First-principles data

4H-GeC, N_C defect (site 2 of 2), under -2% of biaxial strain in the (0001) plane, 6.25% N by PBEsol -> a-axis length 3.157 Å, unit cell dimension c 10.63 Å, ⟨dNN⟩ (dopant site, 4-fold coordination) 1.995 Å, volumetric strain based on volume per atom 0.142 %
Ge3 S1 Te2 (space group Cm, monoclinic) by PBEsol -> a-axis length 7.202 Å, lattice parameter b 4.042 Å, unit cell dimension c 9.785 Å, density 5.891 g cm⁻³, average nearest-neighbor distance 2.666 Å, ∠(a, c) of the conventional cell 90.95 deg
Cd1 Mg1 Sc1 Sr1 (space group P4mm, tetragonal) by LDA -> a-axis length 3.680 Å, unit cell dimension c 7.591 Å, density 4.351 g cm⁻³, average nearest-neighbor distance 3.103 Å, closest atom–atom distance 2.969 Å
Cu1 Nb1 O3 (space group R-3c, rhombohedral), Mo_Nb defect, 1 in 8 by PBEsol -> a-axis length 5.138 Å, unit cell dimension c 14.25 Å, ⟨dNN⟩ (dopant site, 6-fold coordination) 1.963 Å, volumetric strain based on volume per atom -0.508 %
C1 Cl1 La1 N2 (space group P2₁/m, monoclinic) by PBEsol -> a-axis length 5.308 Å, lattice parameter b 3.985 Å, unit cell dimension c 7.464 Å, density 4.589 g cm⁻³, average nearest-neighbor distance 1.844 Å, ∠(a, c) of the conventional cell 100.7 deg [lab value: a = 5.33, b = 4.03, c = 7.545 Å (single crystal, 293 K, single-crystal X-ray diffraction, on the paper's own axes)]
6H-ZnS (space group P63mc), Br substituting for S (site 3 of 3), 16.7% Br by PBE -> a-axis length 3.864 Å, unit cell dimension c 20.13 Å, ⟨dNN⟩ (dopant site, 4-fold coordination) 2.783 Å, volumetric strain based on volume per atom 7.442 %
SnCuO2 (space group P4mm), Al substituting for Cu, 1 in 8 by PBE+D3(BJ) -> a-axis length 3.832 Å, unit cell dimension c 4.257 Å, ⟨dNN⟩ (dopant site, 4-fold coordination) 1.839 Å, volumetric strain based on volume per atom 2.172 %
MgZnGe2O6 (space group R3) by PBE -> a-axis length 5.023 Å, unit cell dimension c 14.03 Å, density 5.380 g cm⁻³, average nearest-neighbor distance 1.922 Å, mean bond length at the Ge site for 6-fold coordination 1.932 Å
Ga3 In5 N8 (space group P-4, tetragonal) by PBE -> a-axis length 4.872 Å, unit cell dimension c 9.659 Å
Hf5Zr2N7 (space group R-3m), C substituting for N (site 4 of 4), 4.76% C by r2SCAN -> a-axis length 3.206 Å, unit cell dimension c 55.21 Å, ⟨dNN⟩ (dopant site, 6-fold coordination) 2.255 Å, volumetric strain based on volume per atom 0.390 %
Al1 Ga2 N3 (space group Cm, monoclinic), C_N defect (site 4 of 6), 16.7% C by PBE -> a-axis length 11.89 Å, lattice parameter b 3.154 Å, unit cell dimension c 7.713 Å, ⟨dNN⟩ (dopant site, 4-fold coordination) 2.011 Å, volumetric strain based on volume per atom 2.084 %
MnRh (space group Pm-3m) by LDA -> a-axis length 2.954 Å, density 10.17 g cm⁻³, average nearest-neighbor distance 2.558 Å, closest atom–atom distance 2.558 Å [lab value: a = 3.044 Å (β, CsCl type)]
beta-SbO₂ by PBEsol -> a-axis length 12.07 Å, lattice parameter b 4.870 Å, unit cell dimension c 5.407 Å [lab value: a = 12.057, b = 4.835, c = 5.384 Å (single crystal, single-crystal X-ray diffraction, on the paper's own axes)]
Mg2 O5 Zn3 (space group Cm, monoclinic) by r2SCAN -> a-axis length 5.588 Å, lattice parameter b 3.228 Å, unit cell dimension c 13.25 Å
As2 In3 P1 (space group Cm, monoclinic) by PBE -> a-axis length 7.486 Å, lattice parameter b 12.97 Å, unit cell dimension c 4.317 Å, density 5.093 g cm⁻³, average nearest-neighbor distance 2.617 Å, mean bond length at the P site for 4-fold coordination 2.596 Å
Cs2PbSnBr6 (space group P4/mmm) by PBE -> a-axis length 5.949 Å, unit cell dimension c 11.88 Å, density 4.230 g cm⁻³, average nearest-neighbor distance 3.201 Å, mean bond length at the Pb site for 6-fold coordination 2.986 Å
La2Sb (space group I4/mmm), Pb substituting for Sb, 1 in 10 by LDA -> a-axis length 4.531 Å, unit cell dimension c 17.95 Å, ⟨dNN⟩ (dopant site, 9-fold coordination) 3.337 Å, volumetric strain based on volume per atom 0.501 %
Ga1 Te1 (space group R3m, rhombohedral) by PBE+D3(BJ) -> a-axis length 4.083 Å, unit cell dimension c 24.78 Å, density 5.495 g cm⁻³, average nearest-neighbor distance 2.561 Å, mean layer spacing 8.259 Å [lab value: Ga1 Te1 (monoclinic, C2/m): density 5.44 g/cm³]
Ge1 O4 Si1 (space group C2, monoclinic) by PBE -> a-axis length 9.062 Å, lattice parameter b 5.080 Å, unit cell dimension c 9.031 Å
S1 Se1 Zn2 (space group P-4m2, tetragonal), Al_Zn defect, under +0.5% of biaxial strain in the (001) plane, 25% Al by PBE -> a-axis length 3.974 Å, unit cell dimension c 5.712 Å, ⟨dNN⟩ (dopant site, 4-fold coordination) 2.391 Å, volumetric strain based on volume per atom 2.799 %
MgCdZn2O4 (space group P3m1), F substituting for O (next to 4 Zn), 1 in 16 by PBE -> a-axis length 3.377 Å, unit cell dimension c 11.06 Å, ⟨dNN⟩ (dopant site, 4-fold coordination) 2.225 Å, volumetric strain based on volume per atom 1.712 %
Cu1 Hf1 N2 Rb1 (space group P-4m2, tetragonal), Zn_Cu defect, 1 in 6 by PBE -> a-axis length 3.803 Å, unit cell dimension c 6.666 Å, ⟨dNN⟩ (dopant site, 4-fold coordination) 2.099 Å, volumetric strain based on volume per atom 2.351 %
Al2 As3 Ga1 (space group C2/m, monoclinic), Be_Al defect, 1 in 10 by PBEsol -> a-axis length 6.418 Å, lattice parameter b 11.21 Å, unit cell dimension c 3.715 Å, ⟨dNN⟩ (dopant site, 6-fold coordination) 2.505 Å, volumetric strain based on volume per atom -1.472 %
Ge1 Te1 Th1 (space group I4/mmm, tetragonal), P_Te defect, 1 in 10 by r2SCAN -> a-axis length 4.205 Å, unit cell dimension c 18.36 Å, ⟨dNN⟩ (dopant site, 9-fold coordination) 3.443 Å, volumetric strain based on volume per atom -1.474 %
As1 Co2 Sb1 (space group Cm, monoclinic) by PBEsol -> a-axis length 6.302 Å, lattice parameter b 10.96 Å, unit cell dimension c 5.102 Å, density 8.894 g cm⁻³, average nearest-neighbor distance 2.355 Å, ∠(a, c) of the conventional cell 90.79 deg
Mo1 S2 Se2 Ti1 (space group P3m1, trigonal) by PBE+D3(BJ) -> a-axis length 3.287 Å, unit cell dimension c 24.35 Å
Ge4 Nb1 Ti1 (space group C2, monoclinic) by PBE -> a-axis length 3.711 Å, lattice parameter b 14.39 Å, unit cell dimension c 3.749 Å
Co1 Ni3 (space group I4/mmm, tetragonal) by PBEsol -> a-axis length 3.452 Å, unit cell dimension c 6.959 Å, density 9.414 g cm⁻³, average nearest-neighbor distance 2.441 Å, closest atom–atom distance 2.441 Å
Mo3 Te3 Tl1 (space group P6₃/m, hexagonal) by PBEsol -> a-axis length 9.422 Å, unit cell dimension c 4.562 Å, density 8.286 g cm⁻³, average nearest-neighbor distance 2.835 Å, closest atom–atom distance 2.637 Å [lab value: a = 9.44, c = 4.59 Å]
CdZnO2 (space group R3m) by PBE -> a-axis length 3.427 Å, unit cell dimension c 17.23 Å
C1 N2 Ta6 (space group P312, trigonal) by PBEsol -> a-axis length 5.298 Å, unit cell dimension c 4.907 Å
La4InSnGe4 (space group P4/m) by PBE -> a-axis length 7.740 Å, unit cell dimension c 4.459 Å